DFT results

| crystal | symmetry | system | method | remark | calculated band gap [eV] | experiment |
|---|---|---|---|---|---|---|
| niobium monosulfide | P-6m2 | (10-10) plane strained biaxially by +2%, remaining dimensions unchanged | hybrid DFT (HSE06) | - | 0.0 | - |
| ThCr2Si2-type BaRu2As2 | I4/mmm | - | DFT (LDA) | - | 0.0 | band gap = 0 eV (a metal, no gap) |
| NTaV | P-3m1 | fixed TaNbN cell | hybrid DFT (HSE06) | - | 0.0 | - |
| Ag2IrTi | P4/mmm | - | DFT (r2SCAN) | - | 0.0 | - |
| AuI2Tl | C2/m | under uniaxial strain of +1% in the [001] direction | DD-r²SCANH | - | 3.1 | - |
| AsBaHHg | P4/nmm | -0.5% (001) biaxial strain | hybrid DFT (HSE06) | doubtful: it relaxed to a cell whose proportions differ from the given one's by over 8% | 0.0 | - |
| ordered InGaS2.5Se0.5 | C2 | under uniaxial strain of -1.5% in the [100] direction | hybrid DFT (HSE06) | - | 1.0 | - |
| Sn5Zn | Cmmm | - | hybrid DFT (HSE06) | - | 0.0 | - |
| Rh2Al2Sn | P-3m1 | - | MS-PBEl | - | 0.0 | - |
| BeCdSSe | P3m1 | - | HSE06@PBE | - | 2.0 | - |
| C3MoNbV | Imm2 | - | HISS+SOC | - | 0.0 | - |
| MgHfPtZn | F-43m | at 10 GPa | DFT (r2SCAN) | - | 0.0 | - |
| AlCuMo2 | P4/mmm | - | DFT (PBEsol) | - | 0.0 | - |
| 1:2 ordered perovskite barium calcium tantalate | - | +4.5% shear deformation between [1-100] and [11-20] | hybrid DFT (HSE06) | - | 4.8 | - |
| SrYCuS3 | Cmcm | - | hybrid DFT (HSE06) | - | 2.3 | - |
| hexagonal zinc sulphide | - | +2.4% [11-20] uniaxial strain, lateral dimensions fixed | hybrid DFT (HSE06) | - | 3.2 | unstrained ZnS (2H, P63mc): band gap = 3.91 eV (2 K, gap at Gamma) |